W4Si8N16Se3 in Pc | r²SCAN+rVV10 | compression modulus 77 GPa
SrRu3Ir3As4 in P-6m2 | DFT (PBE) | compression modulus 191 GPa
rhombohedral YLiSe$_2$ in R$\bar{3}$m | r2SCAN meta-GGA | compression modulus 44 GPa
hexagonal In$_2$Ti$_7$B$_{10}$ in P$\bar{6}$m2 | DFT (PBE) | compression modulus 183 GPa
tetragonal Be$_2$CaN$_2$ in I4/mmm | r2SCAN meta-GGA | compression modulus 154 GPa
tetragonal Li$_2$NaKO$_2$ in P4/nmm | r2SCAN meta-GGA | compression modulus 46 GPa
orthorhombic TaKN$_2$ in P2$_1$2$_1$2$_1$ | r²SCAN+rVV10 | compression modulus 53 GPa
rhombohedral Y$_4$LaN$_5$ in R$\bar{3}$m | r2SCAN meta-GGA | compression modulus 159 GPa
orthorhombic FeCu$_2$SiS$_4$ in Pmn2$_1$ | r2SCAN meta-GGA | compression modulus 85 GPa
orthorhombic Zn$_4$Pd$_4$La$_3$ in Immm | DFT (PBE) | compression modulus 79 GPa
hexagonal AuHoGe in P6$_3$mc | DFT (PBE) | compression modulus 94 GPa
rock-salt YTe in Fm-3m | r2SCAN meta-GGA | compression modulus 66 GPa; vs experiment: bulk modulus = 67 GPa (powder, high-pressure energy-dispersive XRD)
orthorhombic Ta$_9$H$_7$ in Imm2 | r2SCAN meta-GGA | compression modulus 218 GPa
cubic Ru$_2$SiSe$_4$ in Fd$\bar{3}$m | r2SCAN meta-GGA | compression modulus 87 GPa
L12 Ir$_3$Sc in Pm$\bar{3}$m | r2SCAN meta-GGA | compression modulus 265 GPa
TiMoBC in Cmcm | DFT (PBE) | compression modulus 269 GPa
Ti4VAlTe2 in I4/mcm | r2SCAN meta-GGA | compression modulus 117 GPa
tetragonal SrLiTeF in P4/nmm | r2SCAN meta-GGA | compression modulus 42 GPa
tetragonal In$_{13}$Zr$_4$Mg$_3$ in P4/m | r2SCAN meta-GGA | compression modulus 72 GPa
cubic ReTl$_2$F$_6$ in Fm$\bar{3}$m | r²SCAN+rVV10 | compression modulus 27 GPa
Re2FeB2 in Immm | r2SCAN meta-GGA | compression modulus 344 GPa
SnMn$_3$N antiperovskite | r2SCAN meta-GGA | compression modulus 90 GPa
SrMoO4 in P4/nbm | r2SCAN meta-GGA | compression modulus 71 GPa; vs experiment: SrMoO4 (I41/a): bulk modulus = 72.6 GPa (adiabatic, Hill average from single-crystal elastic constants, ultrasonic pulse)
orthorhombic yttrium sesquiselenide in Pnma, without spin polarization | r2SCAN meta-GGA | compression modulus 71 GPa
ScBeSiP in P4/nmm | r2SCAN meta-GGA | compression modulus 97 GPa
Zr2Pt2Sn in P42/mnm | r2SCAN meta-GGA | compression modulus 163 GPa
Pd3Pt3Sn2Si in P-62m, no spin | r2SCAN meta-GGA | compression modulus 176 GPa
orthorhombic SnAu$_2$K$_2$S$_4$ in C222 | r2SCAN meta-GGA | compression modulus 23 GPa
rhombohedral cadmium metasilicate in R$\bar{3}$ | r2SCAN meta-GGA | compression modulus 196 GPa
Na2TaWO6 in I4/mmm | r2SCAN meta-GGA | compression modulus 221 GPa
monoclinic lithium metatitanate | r2SCAN meta-GGA | compression modulus 119 GPa
Cs3TlCl6 in F-43m | r2SCAN meta-GGA | compression modulus 14 GPa